GFN1-xTB (tight binding) gives 2H-CSi (+2.4% [1-100] uniaxial strain) an E_strained − E_unstrained of 7.003 meV atom⁻¹ and a tension-positive uniaxial stress of 8.265 GPa. PET-OMat-S (machine-learned potential) predicts that N₂VW (Imm2) has a G_Hill of 212.4 GPa, a modulus of elasticity (Hill average) of 533.8 GPa, a Poisson's ratio (Hill) of 0.257, a longitudinal acoustic velocity (polycrystalline average) of 7.518 km s⁻¹, a speed of sound (shear waves, polycrystal) of 4.302 km s⁻¹ and an elastic Debye temperature θD of 671.8 K. PET-MAD-S 1.6 (machine-learned potential) predicts that AuScZn2 (Fm-3m) (remark: without LO-TO splitting) has a top zone-centre optical mode of 249 1/cm. DFT (PBE) gives AuGeSc (P6₃mc) (P = 15 GPa) (remark: doubtful) a near-Fermi-level density of states (DOS, window half-width ≈ 0.2 eV) of 0.200 states/eV per atom. HSE06@PBE predicts that a sheet of BiSbS3 (remark: doubtful) has an electron affinity of 5.09 eV. DFT (r2SCAN) gives cryolite-type F₆LuNa₃ (keeping the Na₃ScF₆ lattice) a calculated band gap Eg of 6.65 eV. PBEsol+U gives Cr₂O₄Zn (I4₁/amd) a net magnetization of 0.00 Bohr magnetons per atom. DFT-LDA gives In3GaSbP3 (R3m) (-1.5% biaxial strain in the (0001) plane, other dimensions held) an average nearest-neighbor distance of 2.446 Å, a shortest center-to-vertex distance in the Sb coordination polyhedron of 2.557 Å and a distance from Sb to its farthest first-shell neighbor of 2.681 Å. DFT (PBE) predicts that B₃N₈V₃ (Pm) has a unit cell dimension a of 7.002 Å, a cell length b of 2.787 Å, a lattice parameter c of 7.854 Å, a mass per unit volume of 3.585 g/cc, an average nearest-neighbor distance of 1.646 Å and an interaxial angle β in the conventional cell of 116.0 degrees. DFT (PBEsol) predicts that CIn₂S (P3m1) (+1% (0001) biaxial strain) has an atomic volume of 20.9 Å³/atom. DFT (PBEsol) gives GeMg₂O₆Si (R3) a calculated min. direct gap of 4.734 eV. MACE-MPA-0+D3(BJ) (machine-learned potential) predicts that Ga₃GdO₆ (Cm) has a lowest q = 0 optical phonon frequency ν_opt (minus sign if imaginary) of 52.25 1/cm. DFT (PBE) gives CoTe (P6₃/mmc) an atomic volume of 17.4 Å³/atom. MACE-MPA-0 (machine-learned potential) gives InLi₂Ni (F-43m) a longitudinal acoustic velocity (polycrystalline average) of 4.224 km s⁻¹, a speed of sound (shear waves, polycrystal) of 2.320 km s⁻¹ and an elastic Debye temperature θD of 311.7 K. hybrid DFT (HSE06) gives zinc-blende AlP (F-43m) (+1.5% [001] uniaxial strain) a calculated min. direct gap of 4.257 eV. When unstrained AlP (F-43m) is measured, the smallest direct gap is 3.6 eV (298 K). DFT-LDA gives a free-standing 2D crystal of NbReS₄ (isotropic in-plane strain of +0.8%) an electron affinity of 4.86 eV. mBJ predicts that AlBP₂ (Pm) has a calculated band gap Eg of 1.43 eV. DFT (r2SCAN) predicts that PbHgSeTe (R3m) has a lowest q = 0 optical phonon frequency ν_opt (minus sign if imaginary) of 32.55 1/cm. PET-OMAD-S (machine-learned potential) predicts that Al₄GaSb₅ (Imm2) (-0.75% (010) biaxial strain) has an E_strained − E_unstrained of 1.080 meV atom⁻¹ and an avg. in-plane stress (+ = tension) of -0.795 GPa. mBJ predicts that Cs₂O (R-3m) (+1.5% [1-100] uniaxial strain) has a calculated band gap Eg of 2.78 eV. Experiment gives unstrained Cs2O (R-3m) a band gap of 2.0 eV (approximate). PBE+D3(BJ) gives InSbSe2Te (R3m) (remark: without LO-TO splitting) a top zone-centre optical mode of 189 1/cm. revTPSS gives GeO₇Sc₂Si (Cm) (remark: doubtful: it includes the strain energy of another functional's geometry) a formation energy from the elements of -2.89 eV atom⁻¹. PET-MAD-S 1.6 (machine-learned potential) predicts that AsI₂Sr₂Tl (P-6m2) (+2.25% (0001) biaxial strain) has an E_strained − E_unstrained of 4.831 meV atom⁻¹ and an avg. in-plane stress (+ = tension) of 0.805 GPa. WC predicts that AlAs₂Ga₃N₂ (P3m1) has a near-Fermi-level density of states (DOS, window half-width ≈ 0.2 eV) of 0.150 states/eV per atom. DFT (PBE) predicts that CaCoZnIn3 (Cmcm) has a formation energy from the elements of -0.15 eV atom⁻¹. DFT (PBEsol) gives AlB₅GaInN₈ (Pm) ((001) plane strained biaxially by -2.25%, remaining dimensions unchanged) a hole eff. mass (directional harmonic avg.) of 0.996 m0, an E_strained − E_unstrained of 15.52 meV atom⁻¹ and an avg. in-plane stress (+ = tension) of -14.38 GPa. DFT (PBEsol) predicts that LaO₄Ta (P-4m2) has an electron effective mass of 0.81 m0. DFT-LDA predicts that RbCsMg2F6 (P4/mmm) has a calculated min. direct gap of 6.908 eV. DFT (r2SCAN) gives rhombohedral CsGeI₃ (+1% (11-20) biaxial strain) an atomic volume of 45.9 Å³/atom. In experiments on unstrained CsGeI3 (R3m), the volume is 42.79 Å³/atom (293 K, diffraction). DFT (PBE) gives rock-salt CoH an atomic volume of 6.3 Å³/atom. LDA+U predicts that CO₈Si₃ (C2) has a hole eff. mass (directional harmonic avg.) of 1.843 m0. r²SCAN+D3(BJ) predicts that MoS₂Te₂W (Cm) (-0.75% (100) biaxial strain) has an electron effective mass of 0.55 m0.